DFT results

| compound | symmetry | case | method | remark | result | expt. |
|---|---|---|---|---|---|---|
| trigonal CCr2NTi4 | No. 164 | neutral Vac_N defect, 32-atom cell | DFT-r2SCAN | - | density of states within about 0.4 eV of the Fermi level 0.644 states/eV per atom; spin polarisation near the Fermi level 20.60 %; net spin moment of the cell 16.77 μB; largest spin moment on one atom 2.893 μB | - |
| aluminum nitride | - | neutral N_Al defect, 36-atom cell | DFT-PBEsol | - | mean outward shift of the defect site's first shell of neighbours 0.031 Å; largest shift of a host atom 0.202 Å | - |
| β-Zn2V2O7 | C2/m | (110) surface, 5.0 Å film | PET-MAD-S 1.6 (machine-learned potential) | - | surface energy 0.46 J/m2 | - |
| chalcopyrite BCuS2 | - | (110) face, 7.1 Å film | DFT (LDA) | - | ionization energy 5.51 eV | - |
| orthorhombic MoW | No. 65 | (010) face, 4.5 Å film | DFT-r2SCAN | - | surface energy 3.15 J/m2 | - |
| monoclinic AsClO4Y4 | No. 10 | neutral Vac_Y defect (site 2 of 2), 30-atom cell | DFT-PBE | - | mean outward shift of the defect site's first shell of neighbours 0.327 Å; largest shift of a host atom 0.764 Å | - |
| rhombohedral CdSe2Zn | No. 160 | neutral Vac_Se defect (next to 1 Cd and 3 Zn), under +2% of biaxial strain in the (0001) plane ({111} on the underlying cubic axes), 28-atom cell | PBE0@PBE | - | theoretical widest gap near the Fermi level 2.958 eV; theoretical gap between filled and empty levels 2.958 eV | undoped CdSe2Zn (alloy, F-43m): band gap 2.1 eV (experimental value quoted from Adachi's 2009 compilation) |
| trigonal CGeSi2 | No. 156 | B_C defect (site 2 of 2), 25% B | DFT-PBE | - | density of states within about 0.4 eV of the Fermi level 0.145 states/eV per atom | - |
| tetragonal FeMnNi2 | No. 119 | - | MACE-MPA-0 (machine-learned potential) | without LO-TO splitting | highest zone-center phonon frequency 242 cm-1 | - |
| TiTaSi2 | P-6m2 | (010) surface, 8.7 Å film | DFT-r2SCAN | - | work function 3.53 eV | - |
| monoclinic GeSiTi | No. 15 | - | DFT-PBEsol | - | lattice constant a 4.878 Å; lattice constant b 8.362 Å; lattice constant c 4.950 Å; density 5.615 g/cm³; mean distance to the nearest neighbour 2.563 Å; β of the conventional cell 119.5 ° | - |
| tetragonal As2Fe2K | No. 139 | - | DFT-PBEsol | - | lattice constant a 3.688 Å; lattice constant c 13.88 Å | a = 3.825, c = 13.785 Å (1.7 K, neutron powder diffraction) |